First-principles data

When MgZn₂Te₃ [P3m1] is calculated with WC, the hole mass (harmonic mean over directions) is 0.231 m_e.
When Fe₂GaAs [P2₁] ((001) in-plane biaxial strain of -1%) is calculated with DFT (LDA), the lattice constant a is 4.496 Å, the lattice constant b is 4.494 Å, the lattice constant c is 4.635 Å, the density is 9.098 g/cm³, the mean distance to the nearest neighbour is 2.299 Å and the shortest distance from Ga to its first shell of neighbours is 2.338 Å.
When Pb₇Si [P3m1] is calculated with DFT-PBEsol, the density of states within about 0.2 eV of the Fermi level is 0.383 states/eV per atom.
When MgIn₃ [Cmmm] is calculated with PBE+D3(BJ) (remark: doubtful: the k-mesh, or the interpolation on it, may be too coarse), the density of states within about 0.2 eV of the Fermi level is 0.408 states/eV per atom and the mean Fermi velocity is 10.04 10⁵ m/s.
In the lab, Zr5Sn3 (P63/mcm) shows a band gap of 0 eV (a metal, no gap). When Zr₅Sn₃ [P6₃/mcm] is calculated with MS2, the calculated band gap is 0.0 eV.
When Cd₃MnTe₄ [Pmm2] ((001) in-plane biaxial strain of +3%) is calculated with r²SCAN+rVV10, the hole mass (harmonic mean over directions) is 0.295 m_e and the largest spin moment on one atom is 4.416 μB.
When FePdB [Ima2] is calculated with DFT (LDA) (remark: doubtful: it includes the strain energy of another functional's geometry), the formation energy is -0.1 eV per atom.
When phi-AgIn₂ ((100) in-plane biaxial strain of +3.6%) is calculated with MACE-MPA-0 (machine-learned potential), the energy relative to the unstrained cell is 7.896 meV/atom and the mean in-plane stress, positive in tension is 1.402 GPa.
We ran DFT-PBE on 4H-Cu [P63/mmc] (+1.5% uniaxial strain along [11-20]) and found that its density of states at the Fermi level is 0.302 states/eV per atom and its mean Fermi velocity is 9.866 10⁵ m/s.
When Cs₂CdF₂Cl₂ [P4/mmm] is calculated with DFT (LDA) (remark: doubtful: it includes the strain energy of another functional's geometry), the formation energy is -2.2 eV per atom.
We ran SCAN on Ga2TeSe [P-6m2] (P-6m2 order with 5% unlike pairs) and found that its mean electron effective mass is 0.30 electron masses.
When Sc8AlInN10 [R-3m] is calculated with revPBE, the calculated band gap is 0.4 eV.
We ran LAK on SrZrO₃ [R3m] and found that its energy relative to the Pm-3m structure is -1.74 meV/atom.
When Sb (Pm-3m) is measured, the volume is 31.55 Å³/atom (diffraction). When Sb [Pm3̄m] is calculated with SCAN, the volume is 29 Å³ per atom.
When WMoN₂ [P3m1] is calculated with vdW-DF-cx (remark: doubtful: it includes the strain energy of another functional's geometry), the formation energy is -0.7 eV per atom.
We ran CHGNet 0.3.0+D3(BJ) (machine-learned potential) on InAlP₂ [P4̄m2] ((001) in-plane biaxial strain of -0.5%) and found that its volume is 22 Å³ per atom.
When KSnF₃ [Pm3̄m] is calculated with DFT-PBEsol, the density is 3.549 g/cm³, the mean distance to the nearest neighbour is 2.517 Å, the lattice constant a is 4.649 Å and the mean distance from the Sn site to its 6 nearest neighbours is 2.325 Å.
We ran DFT-PBE on TaTi₃Si₄ [Pmmm] (ε_[001] = -3%, uniaxial) and found that its density of states within about 0.2 eV of the Fermi level is 0.601 states/eV per atom.
We ran DFT (r2SCAN) on W₂MoReS₈ [P6̄m2] and found that its density of states within about 0.4 eV of the Fermi level is 0.242 states/eV per atom.
We ran RPBE on In₂Al₈P₅Sb₅ [Cm] and found that its calculated band gap is 0.6 eV.
We ran DFT (r2SCAN) on IrRh₂ [P3̄m1] ((0001) in-plane biaxial strain of -2.4%) and found that its density of states within about 0.2 eV of the Fermi level is 1.114 states/eV per atom.
As measured, unstrained BaSnO3 (Pm-3m) has a volume of 13.87 Å³/atom (diffraction). We ran PBE+rVV10L on cubic perovskite BaSnO₃ (ε_[110] = +0.75%, uniaxial) and found that its volume is 15 Å³ per atom.
We ran MACE-MPA-0 (machine-learned potential) on KNaVF6 [F-43m] (+2% biaxial strain in the (001) plane) and found that its volume is 17 Å³ per atom.
We ran DFT (r2SCAN) on TaW₃GeSi₇ [Cm] (ε_[010] = +1.5%, uniaxial) and found that its lattice constant a is 8.545 Å, its lattice constant b is 3.282 Å, its lattice constant c is 12.51 Å, its density is 9.924 g/cm³, its mean distance to the nearest neighbour is 2.616 Å and its shortest distance from Si to its first shell of neighbours is 2.595 Å.
We ran vdW-DF on BaNiSnTe₄ [I4̄] and found that its density of states within about 0.2 eV of the Fermi level is 0.443 states/eV per atom.
When TaMo₃S₅Se₃ [P3m1] ((0001) in-plane biaxial strain of +3%) is calculated with r²SCAN+D3(BJ) (remark: doubtful), the largest spin moment on one atom is 0.459 μB.
We ran DFT-PBE on CoIrNi2Si4 [Pm] and found that its volume is 13 Å³ per atom.
When TiSiO₄ [Cmmm] (ε_[001] = +4.5%, uniaxial) is calculated with GW (G0W0 from PBE), the calculated band gap is 2.9 eV.
When SiSn [Imm2] is calculated with DFT-PBE, the shear modulus (Hill average) is 28.57 GPa, the Young's modulus (Hill average) is 72.22 GPa, the Poisson's ratio (Hill average) is 0.264, the Vickers hardness (empirical estimate) is 4.313 GPa, the longitudinal speed of sound in a polycrystal is 4.631 km/s and the transverse speed of sound in a polycrystal is 2.622 km/s.
We ran DFT-PBEsol on RbAsF₆ [R3̄] and found that its mean electronic relative permittivity is 2.003, its long-wavelength refractive index (mean over directions) is 1.415 and its birefringence (extraordinary less ordinary index) is 0.015.
When PbMnPAs [P3m1] is calculated with DFT-PBEsol, the density of states within about 0.2 eV of the Fermi level is 0.725 states/eV per atom and the mean Fermi velocity is 3.760 10⁵ m/s.
In experiments on unstrained Al2O3 (α, R-3c), the static permittivity is 9.5 (ceramic, approximate). When corundum (Al₂O₃) ((0001) in-plane biaxial strain of -3.6%) is calculated with DFT-PBE, the static dielectric constant is 10.